* monoclinic ordered Ta₀.₅Nb₀.₅O₂ [P2₁/c, no. 14], biaxially strained by +3.6% in the (100) plane: PBE computed Eg 0.0 eV
* 2H-WTe₂: B3LYP computed Eg 1.7 eV [experiment: WTe2 (1T'): band gap = 0.06 eV (monolayer, film, epitaxial, approximate, spin-orbit gap, STS and ARPES)]
* trigonal tungsten molybdenum sulfide W₂MoS₆ [P3m1, no. 156], +3% biaxial strain in (0001), no Poisson relaxation: rVV10 minimum optical phonon frequency ω_min at the Γ point (imaginary modes negative) 18.56 cm⁻¹
* cubic SrTiO₃, [001] axis strained uniaxially by -1.5%: GW (G₀W₀@PBE) computed Eg^dir 3.661 eV [experiment: unstrained SrTiO3 (cubic perovskite, Pm-3m): smallest direct gap = 3.77 eV (single crystal, 300 K, spectroscopic ellipsometry)]
* orthorhombic manganese cobalt oxide Mn₂CoO₃ [Immm, no. 71], biaxially strained by -1.6% in the (001) plane: MACE-MPA-0 (machine-learned potential) E_strain 4.755 meV/atom, average in-plane normal stress (+ tensile, − compressive) -4.249 GPa
* rhombohedral Sb₂FeGaO₆ [R3, no. 146]: r2SCAN (remark: doubtful: it includes the strain energy of another functional's geometry) E_f -1.6 eV atom⁻¹
* Be2Zn3S3Se2 [R3m], -2.25% biaxial strain in the (0001) plane: PET-OMAD-S (machine-learned potential) E_strain 9.338 meV/atom, average in-plane normal stress (+ tensile, − compressive) -3.744 GPa
* monoclinic Zr₃S₂Se₄ [C2/m, no. 12]: PBE+D3(BJ) (remark: doubtful: the gap is so narrow that the bands may be inverted) directionally averaged hole effective mass (harmonic mean) 0.407 m0
* cubic tantalum cobalt germanide Ta₄Co₇Ge₆ [Im3̄m, no. 229]: PBE C44 97.43 GPa, maximum spin magnetic moment on a single atom 0.646 μ_B, Voigt-Reuss-Hill Poisson ratio ν_VRH 0.310, longitudinal wave velocity of the polycrystalline aggregate 5.300 km/s, transverse sound velocity vt of the polycrystalline aggregate 2.781 km/s, Debye characteristic temperature from elastic data 388.1 K
* monoclinic scandium aluminum oxide ScAlO₃ [C2/m, no. 12]: PBEsol (remark: doubtful) directionally averaged hole effective mass (harmonic mean) 2.181 m0
* trigonal lanthanum yttrium oxide La₃YO₆ [P3m1, no. 156], [11̄00] axis strained uniaxially by -3%: LAK (remark: doubtful) electron effective mass 1.33 m0
* fluorite-type SnO₂: BLYP density of states within about 0.2 eV of the Fermi energy 0.049 states/eV per atom
* monoclinic ordered CdS₀.₅Te₀.₅ [Cm, no. 8], biaxially strained by +3% in the (010) plane: Stillinger-Weber (force field) cell volume per atom 30 Å³/atom
* monoclinic ordered Sn₀.₆₂₅Ge₀.₃₇₅ [Cm, no. 8], ordering with Cm symmetry, 75% of pairs unlike: r2SCAN+D3(BJ) (remark: doubtful: it includes the strain energy of another functional's geometry) E_f 0.1 eV atom⁻¹
* tetragonal lead strontium niobium oxide PbSrNb₂O₆ [P4/mmm, no. 123]: SevenNet-0 (machine-learned potential) (remark: without LO-TO splitting) highest Γ-point phonon frequency 597 cm⁻¹
* cubic HfO₂ [Fm3̄m, no. 225]: LDA GH 127.6 GPa, Young's modulus (Voigt–Reuss–Hill average) 333.8 GPa, C11 624.3 GPa, C12 123.0 GPa, C44 78.21 GPa [experiment: HfO2 (P21/c): shear modulus = 109.2 GPa (powder, sonic resonance at room temperature); HfO2 (monoclinic, P21/c): Young's modulus = 240 GPa (298 K)]
* tetragonal Fe-Pt-Pd compound Fe₉Pt₂Pd [P4/mmm, no. 123], biaxially strained by +1.5% in the (100) plane: EAM (force field) cell volume per atom 12 Å³/atom
* monoclinic Ag-In compound Ag₃In [Cm, no. 8]: PBEsol unit cell dimension a 15.35 Å, unit-cell parameter b 2.944 Å, unit-cell parameter c 10.84 Å, density 10.06 g/cm3, mean nearest-neighbour distance 2.847 Å, ∠(a, c) of the conventional cell 117.5 °
* hexagonal Hf₆VSiC₄ [P6̄m2, no. 187], at the lattice parameters of Ti₆VSiC₄: PBEsol density of states within about 0.4 eV of the Fermi energy 0.426 states/eV per atom, spin polarization near the Fermi level 11.85 %, maximum spin magnetic moment on a single atom 0.612 μ_B
* monoclinic sodium indium sulfide Na₂In₂S₃ [C2/m, no. 12]: RPBE (remark: doubtful: it includes the strain energy of another functional's geometry) E_f -0.9 eV atom⁻¹
* trigonal hafnium telluride HfTe₂ [P3̄m1, no. 164]: optB88-vdW E_f -0.9 eV atom⁻¹
* monoclinic Te [C2/m, no. 12]: PBE+D3(BJ) cell volume per atom 31 Å³/atom [experiment: Te (P3121): volume = 34.00 Å³/atom (diffraction)]
* rock-salt BaSe [Fm3̄m, no. 225], at a pressure of 0.5 GPa: HSEsol computed Eg 2.7 eV [experiment: BaSe (NaCl type, Fm-3m) at ambient pressure: band gap = 3.42 eV (single crystal, 2 K, indirect, X conduction band to Γ valence band)]
* hexagonal zirconium silicide ZrSi [P6₃/mmc, no. 194], biaxially strained by +0.8% in the (0001) plane: r2SCAN (remark: doubtful: the k-mesh, or the interpolation on it, may be too coarse) density of states within about 0.2 eV of the Fermi energy 0.285 states/eV per atom, ⟨vF⟩ 5.037 10⁵ m/s
* fcc Mo: LDA (VWN) density of states within about 0.2 eV of the Fermi energy 1.277 states/eV per atom, ⟨vF⟩ 5.373 10⁵ m/s
* monoclinic indium gallium phosphide InGa₂P₃ [Cm, no. 8], [100] axis strained uniaxially by +0.75%: LDA electron effective mass 0.13 m0
* alpha-BeCl₂: rev-vdW-DF2 cell volume per atom 22 Å³/atom [experiment: volume = 22.58 Å³/atom (diffraction)]
* tetragonal calcium copper silicide CaCu₂Si₂ [I4/mmm, no. 139], at a pressure of 6 GPa: LDA cell volume per atom 15 Å³/atom [experiment: CaCu2Si2 (I4/mmm) at ambient pressure: volume = 16.32 Å³/atom (diffraction)]
* orthorhombic ordered Ge₀.₅Si₀.₅O₂ [Cmmm, no. 65], biaxially strained by +0.8% in the (001) plane: PET-OMAD-S (machine-learned potential) cell volume per atom 9 Å³/atom
* cubic molybdenum gallium selenide Mo₄GaSe₈ [F4̄3m, no. 216], biaxially strained by -0.8% in the (001) plane: PBEsol (remark: doubtful: the smearing may have much effect on the result) net magnetization 0.1 Bohr magnetons per atom
* orthorhombic ordered MnSe₀.₇₅Te₀.₂₅ [Pmm2, no. 25]: MACE-MPA-0 (machine-learned potential) minimum optical phonon frequency ω_min at the Γ point (imaginary modes negative) 55.88 cm⁻¹
* ordered Cd₀.₅Zn₀.₅Br₂, sheet: LDA IP 7.3 eV